Computed values

Crystal, Space group, Case, Method, Remark, Volume [Å³ per atom], lab value
V₉Ti₂Re, "Cmmm, orthorhombic", ε_biax = +2% in the (010) plane, r2SCAN meta-GGA, -, 14.1, -
Sc₃Te₂Se, "P-3m1, trigonal", -3% uniaxial deformation along [0001], rev-vdW-DF2, -, 23.3, -
LaAlCO, "P6₃mc, hexagonal", -, DFT (PBEsol), -, 15.1, -
CaAg, "Cmcm, orthorhombic", -, r2SCAN meta-GGA, -, 26.9, volume = 27.22 Å³/atom (diffraction)
InGa₃As₂SbP, "Pm, monoclinic", -, AM05, -, 25.5, -
Cr₃Al, "Fm-3m, cubic", -, OFR2, doubtful, 12.6, -
K3Ta2BiO9, P-3m1, +2.25% biaxial strain in the (0001) plane, r2SCAN meta-GGA, -, 13.6, -
Ba₂BiTaO₆, "C2/m, monoclinic", ε_biax = +2% in the (100) plane, DFT-LDA, -, 15.7, -
PdInSn, "F-43m, cubic", -, r2SCAN meta-GGA, -, 22.1, -
BeAg2TiS4, I-42m, -, DFT-LDA, -, 18.9, -
YRhSi, "P4/nmm, tetragonal", -, PET-OMat-S (machine-learned potential), -, 18.9, -
Ca₂GaSbO₆, "I4/m, tetragonal", -, mBEEF, -, 11.7, -
Mg₂SeTe, "I-42d, tetragonal", ε_biax = -1.2% in the (001) plane, DFT (PBEsol), -, 29.3, -
ScTe₂, "C2/m, monoclinic", -, HSE03, -, 27.1, -
MgZn₃O₄, "R-3m, rhombohedral", 8 GPa, r2SCAN meta-GGA, -, 9.3, -
Ca₂HfZrN₄, "P2/m, monoclinic", -, DFT (PBEsol), -, 12.9, -
LiYSSe, "R3m, rhombohedral", -, r2SCAN+D3(BJ), -, 21.3, -
Li₂HgSiSe₄, "I-42m, tetragonal", -, rMS-RPBEl, -, 25.0, -
SrSnO₃, "Cmcm, orthorhombic", +1.6% uniaxial deformation along [100], PBEsol+D3, -, 13.4, unstrained SrSnO3 (Pnma): volume = 13.07 Å³/atom (diffraction)
SrZn5, P6/mmm, -, DFT (PBEsol), -, 17.8, SrZn5 (Pnma): volume = 19.59 Å³/atom (diffraction)
WAgNi₄, "F-43m, cubic", -, HSE06 hybrid DFT, -, 12.0, -
GaBAs₂, "P-4m2, tetragonal", -, PET-OMAD-S+D3(BJ) (machine-learned potential), -, 17.3, -
Pt₄Ag₆LiAu, "I4/mmm, tetragonal", -, DFT (PBEsol), -, 15.7, -
Ca₂Mg₃Pd₂, "C2/m, monoclinic", ε_biax = +2% in the (001) plane, r2SCAN+rVV10, -, 23.0, -